{"compound": "MgZn₃Se₃Te", "space_group": "R3m", "method": "DFT-r2SCAN", "lattice constant a [Å]": 4.136, "lattice constant c [Å]": 40.63, "density [g/cm³]": 4.841, "mean distance to the nearest neighbour [Å]": 2.484}
{"compound": "Ag₅Sn₂", "space_group": "P1̄", "system": "-0.8% isotropic strain within the (010) plane", "method": "DFT-r2SCAN", "lattice constant a [Å]": 5.088, "lattice constant b [Å]": 5.190, "lattice constant c [Å]": 5.391, "density [g/cm³]": 9.536, "mean distance to the nearest neighbour [Å]": 2.892, "shortest distance from Ag to its first shell of neighbours [Å]": 2.846}
{"compound": "Ge3Cl8", "space_group": "F-43c", "system": "at 6 GPa", "method": "r2SCAN+D3(BJ)", "lattice constant a [Å]": 15.93, "density [g/cm³]": 3.294, "mean distance to the nearest neighbour [Å]": 2.112, "shortest distance from Ge to its first shell of neighbours [Å]": 2.084, "longest distance from Ge to its first shell of neighbours [Å]": 2.357, "change in volume [%]": -22.87}
{"compound": "GdSH", "space_group": "P4/nmm", "system": "at 6 GPa", "method": "DFT-PBEsol", "lattice constant a [Å]": 3.718, "lattice constant c [Å]": 6.212, "density [g/cm³]": 7.362, "mean distance to the nearest neighbour [Å]": 2.433, "shortest distance from S to its first shell of neighbours [Å]": 2.744, "longest distance from S to its first shell of neighbours [Å]": 2.805}
{"compound": "Cd2ZnSSe2", "space_group": "Cmc21", "system": "-1.2% uniaxial strain along [100]", "method": "DFT-HSE06", "lattice constant a [Å]": 12.45, "lattice constant b [Å]": 7.264, "lattice constant c [Å]": 6.784, "density [g/cm³]": 5.199, "mean distance to the nearest neighbour [Å]": 2.459, "shortest distance from Se to its first shell of neighbours [Å]": 2.469}
{"compound": "Cd3SnTe4", "space_group": "Pm-3m", "method": "DFT-r2SCAN", "lattice constant a [Å]": 6.142, "density [g/cm³]": 6.926, "mean distance to the nearest neighbour [Å]": 3.071, "shortest distance from Cd to its first shell of neighbours [Å]": 3.071, "longest distance from Cd to its first shell of neighbours [Å]": 3.071}
{"compound": "Ta₁₆Cu₂Au₂AlGa₃", "space_group": "I422", "system": "under 3 GPa pressure", "method": "DFT-r2SCAN", "lattice constant a [Å]": 8.912, "lattice constant c [Å]": 10.12, "density [g/cm³]": 15.09, "mean distance to the nearest neighbour [Å]": 2.601, "shortest distance from Al to its first shell of neighbours [Å]": 2.505, "longest distance from Al to its first shell of neighbours [Å]": 2.683}
{"compound": "Al₃B₂Sb₅", "space_group": "I4̄m2", "system": "-3% isotropic strain within the (001) plane", "method": "DFT-HSE06", "lattice constant a [Å]": 3.938, "lattice constant c [Å]": 30.27, "density [g/cm³]": 5.034, "mean distance to the nearest neighbour [Å]": 2.460, "shortest distance from B to its first shell of neighbours [Å]": 2.332, "longest distance from B to its first shell of neighbours [Å]": 2.340}
{"compound": "NaCd₂GaO₄", "space_group": "I4̄2m", "method": "DFT-PBEsol", "lattice constant a [Å]": 5.189, "lattice constant c [Å]": 8.682, "density [g/cm³]": 5.420, "mean distance to the nearest neighbour [Å]": 2.002}
{"compound": "TiWN2", "space_group": "P3m1", "system": "-0.8% uniaxial strain along [1-100]", "method": "DFT-PBEsol", "lattice constant a [Å]": 3.035, "lattice constant c [Å]": 11.66, "density [g/cm³]": 9.216, "mean distance to the nearest neighbour [Å]": 1.942, "shortest distance from W to its first shell of neighbours [Å]": 1.938, "longest distance from W to its first shell of neighbours [Å]": 2.087}
{"compound": "Ge₃Sn₃Si₂", "space_group": "Cm", "method": "DFT-HSE06", "lattice constant a [Å]": 8.394, "lattice constant b [Å]": 8.403, "lattice constant c [Å]": 7.263, "density [g/cm³]": 4.999, "mean distance to the nearest neighbour [Å]": 2.478, "β of the conventional cell [°]": 125.2}
{"compound": "SiC", "space_group": "P4̄m2", "system": "-0.5% isotropic strain within the (001) plane", "method": "DFT-r2SCAN", "lattice constant a [Å]": 2.911, "lattice constant c [Å]": 9.916, "density [g/cm³]": 3.169, "mean distance to the nearest neighbour [Å]": 1.796, "shortest distance from C to its first shell of neighbours [Å]": 1.701, "longest distance from C to its first shell of neighbours [Å]": 1.861, "measured": "unstrained SiC (phase not stated): density 3200 kg/m³ (filament)"}
{"compound": "alpha-B", "system": "-0.8% uniaxial strain parallel to [112̄0]", "method": "DFT-HSE06", "lattice constant a [Å]": 4.874, "lattice constant c [Å]": 12.50, "density [g/cm³]": 2.525, "mean distance to the nearest neighbour [Å]": 1.714, "shortest distance from B to its first shell of neighbours [Å]": 1.664, "longest distance from B to its first shell of neighbours [Å]": 1.998, "measured": "unstrained B (phase not stated): density 2.3 g/cm³ (293 K); unstrained B (α-rhombohedral, R-3m): a = 4.908, c = 12.567 Å"}
{"compound": "HgAl₂Po₄", "space_group": "I4̄", "system": "+1% isotropic strain within the (001) plane", "method": "DFT-HSE06", "lattice constant a [Å]": 6.448, "lattice constant c [Å]": 12.09, "density [g/cm³]": 7.205, "mean distance to the nearest neighbour [Å]": 2.767, "shortest distance from Hg to its first shell of neighbours [Å]": 2.945, "longest distance from Hg to its first shell of neighbours [Å]": 2.945}
{"compound": "W₂CrTe₄Se₂", "space_group": "P3m1", "system": "magnetic moments reversed on every other (0001) plane", "method": "r2SCAN+rVV10", "lattice constant a [Å]": 3.512, "lattice constant c [Å]": 20.89, "density [g/cm³]": 8.096, "mean distance to the nearest neighbour [Å]": 2.656}
{"compound": "Sc₅BiSe₄", "space_group": "Immm", "method": "DFT-r2SCAN", "lattice constant a [Å]": 3.942, "lattice constant b [Å]": 5.600, "lattice constant c [Å]": 19.68, "density [g/cm³]": 5.730, "mean distance to the nearest neighbour [Å]": 2.739}
{"compound": "MoWO₆", "space_group": "P4mm", "system": "-1% isotropic strain within the (001) plane", "method": "DFT-r2SCAN", "lattice constant a [Å]": 5.244, "density [g/cm³]": 5.588, "mean distance to the nearest neighbour [Å]": 1.803, "longest distance from Mo to its first shell of neighbours [Å]": 1.880, "strain normal to the (001) plane [%]": 1.186}
{"compound": "LaTaN2O", "space_group": "P21/c", "method": "DFT-PBEsol", "lattice constant a [Å]": 5.656, "lattice constant b [Å]": 5.624, "lattice constant c [Å]": 8.158, "density [g/cm³]": 9.313, "mean distance to the nearest neighbour [Å]": 2.110, "β of the conventional cell [°]": 90.05}
{"compound": "TaCoS₂", "space_group": "P2₁/c", "system": "under 6 GPa pressure", "method": "rev-vdW-DF2", "lattice constant a [Å]": 6.771, "lattice constant b [Å]": 5.818, "lattice constant c [Å]": 7.458, "density [g/cm³]": 8.059, "mean distance to the nearest neighbour [Å]": 2.292, "mean distance from the S site to its first shell of neighbours [Å]": 2.400}
{"compound": "Sr6Ca6SnSi5", "space_group": "P-6", "method": "DFT-r2SCAN", "lattice constant a [Å]": 8.149, "lattice constant c [Å]": 9.768, "density [g/cm³]": 3.031, "mean distance to the nearest neighbour [Å]": 3.192, "shortest distance from Sn to its first shell of neighbours [Å]": 3.190, "longest distance from Sn to its first shell of neighbours [Å]": 3.495}
{"compound": "CO₂-III", "system": "under 2 GPa pressure", "method": "HSE06+D3", "lattice constant a [Å]": 5.229, "lattice constant b [Å]": 4.681, "lattice constant c [Å]": 6.315, "density [g/cm³]": 1.891, "mean distance to the nearest neighbour [Å]": 1.161, "shortest distance from O to its first shell of neighbours [Å]": 1.161, "measured": "CO2 (dry ice, Pa-3) at ambient pressure: density 1560 kg/m³"}
{"compound": "InAl₃N₂P₂", "space_group": "P3m1", "method": "DFT-r2SCAN", "lattice constant a [Å]": 3.514, "lattice constant c [Å]": 12.03, "density [g/cm³]": 3.686, "mean distance to the nearest neighbour [Å]": 2.104}
{"compound": "Fe₄Ni₅", "space_group": "I4/m", "system": "under 5 GPa pressure", "method": "DFT-PBEsol", "lattice constant a [Å]": 8.580, "lattice constant c [Å]": 2.591, "density [g/cm³]": 8.997, "mean distance to the nearest neighbour [Å]": 2.405, "shortest distance from Ni to its first shell of neighbours [Å]": 2.400, "longest distance from Ni to its first shell of neighbours [Å]": 2.856}
{"compound": "ThTlCuSe₃", "space_group": "Cmcm", "method": "DFT-r2SCAN", "lattice constant a [Å]": 4.197, "lattice constant b [Å]": 14.53, "lattice constant c [Å]": 10.94, "density [g/cm³]": 7.335, "mean distance to the nearest neighbour [Å]": 2.694, "measured": "a = 4.168, b = 14.223, c = 10.848 Å (100 K, diffraction, on the paper's own axes)"}